PBE+D3(BJ) run on monoclinic BiSb3Te6 [Cm], Si substituting for Sb (site 3 of 3), 1 in 9 finished: lattice parameter a = 7.376 Å, unit cell dimension b = 4.255 Å, lattice constant c = 20.17 Å, average distance from the dopant site to its 6 nearest neighbors = 2.894 Å, relative change in volume per atom = -2.052 %
DFT-PBE run on CsCl-type RuSi [Pm-3m], (110) surface, 10.2 Å film (remark: doubtful: it includes the strain energy of another functional's geometry) finished: surface energy σ = 1.5 J m-2
DFT-HSE06 run on CaMg2Bi2 [P-3m1], (11-20) surface, 7.2 Å film finished: electron affinity χ = 3.7 eV
HSE03 run on rhombohedral Ti2Pt2GeSi(11-20) surface [R3m], 8.3 Å film (remark: doubtful: the step to a band edge, which was taken from another method's bands, may not hold here) finished: electron affinity χ = 4.0 eV
WC run on cubic Co3S4 (cobalt sulfide) [Fd-3m] finished: mean density of states in a window of roughly ±0.4 eV centred on E_F = 0.655 states/eV per atom
TPSS run on trigonal ordered HfSe0.5Te1.5 [P3m1] finished: mean density of states in a window of roughly ±0.4 eV centred on E_F = 0.419 states/eV per atom
DFT-PBEsol run on rhombohedral InGaMgO4 (indium gallium magnesium oxide) [R3m], (11-20) surface plane, 6.7 Å film finished: IP = 6.1 eV
DFT-PBEsol run on orthorhombic WPtNi intermetallic [Imm2], (100) surface plane, 6.8 Å film finished: average nearest-neighbor distance = 2.536 Å, slab thickness between the outermost nuclei = 5.314 Å, smallest interatomic separation = 2.485 Å
DFT-PBEsol run on cubic YB6 (yttrium boride) [Pm-3m], neutral Y vacancy, 28-atom cell, Y-rich (remark: doubtful: it includes the strain energy of another functional's geometry) finished: formation energy E_f = 3.3 eV
PET-MAD-S 1.6 (machine-learned potential) run on Cd2PI [P3m1], (11-20) surface, 8.7 Å film finished: surface energy σ = 0.3 J m-2
DFT-PBE run on orthorhombic TaNbAsP [Imm2], Ge substituting for As, 1 in 9 finished: mean density of states in a window of roughly ±0.4 eV centred on E_F = 0.265 states/eV per atom
DFT-r2SCAN run on tetragonal MoCSi [I4mm], As substituting for C, 1 in 9 finished: lattice parameter a = 2.995 Å, lattice constant c = 8.673 Å, average distance from the dopant site to its 4 nearest neighbors = 2.627 Å, relative change in volume per atom = 3.278 %
optB88-vdW run on triclinic Y6O8Cl [P-1], middle pair (remark: doubtful: it includes the strain energy of another functional's geometry) finished: E_int of the pair (< 0 for attraction) = -1.001 eV
DFT (LDA) run on tetragonal Ti2Ag intermetallic [I4/mmm] finished: formation energy = -0.1 eV/atom; vs experimental value: formation enthalpy -6.901 kJ/mol (powder, direct synthesis calorimetry)
B3LYP run on CuAu-ordered GaAs0.5Sb0.5 finished: computed E_gap = 0.0 eV; vs experimental value: GaAs0.5Sb0.5 (alloy, F-43m): band gap 0.81 eV
DFT-PBE run on RhTe2 [Pnnm], (100) surface, 10.8 Å film finished: vacuum work function = 4.6 eV
DFT-r2SCAN run on monoclinic Ge5Sn2C5 [Pm] finished: computed E_gap = 0.0 eV
HSE06+D3(BJ) run on monoclinic LiAsSe2(110) surface [C2/m], 10.9 Å film finished: IP = 5.5 eV
DFT-r2SCAN run on rhombohedral perovskite BiAlO3, Hf substituting for Bi, 25% Hf finished: lattice parameter a = 5.309 Å, lattice constant c = 13.37 Å, average distance from the dopant site to its 6 nearest neighbors = 2.132 Å, relative change in volume per atom = -1.938 %
DFT-r2SCAN run on orthorhombic In3Ga3PAs5 [Pmm2], neutral In vacancy (next to 2 As and 2 P), 24-atom cell finished: average outward breathing displacement of the defect's nearest neighbours = -0.320 Å, maximum host-atom displacement = 0.511 Å
DFT-PBEsol run on ordered Cs0.5Rb0.5, (010) film, about 13 Å thick (on the ordered crystal's own axes), with K for the outermost Cs finished: vacuum work function = 2.3 eV
PET-OMAD-S (machine-learned potential) run on β-Si3N4 [P63/m], (0001) surface, 7.3 Å film finished: surface energy σ = 2.8 J m-2; vs experimental value: Si3N4 (phase not stated): mean surface energy 1.8 J/m² (clean powder surface)
DFT-PBE run on monoclinic Al12P9Sb2As [Cm] finished: computed largest gap near E_F = 0.604 eV, computed gap between the highest occupied and lowest unoccupied levels = 0.604 eV
DFT-PBE run on hexagonal TiMoN2 (titanium molybdenum nitride) [P-6m2] finished: elastic stiffness constant C13 = 173.6 GPa, elastic stiffness constant C33 = 547.7 GPa, elastic stiffness constant C44 = 133.6 GPa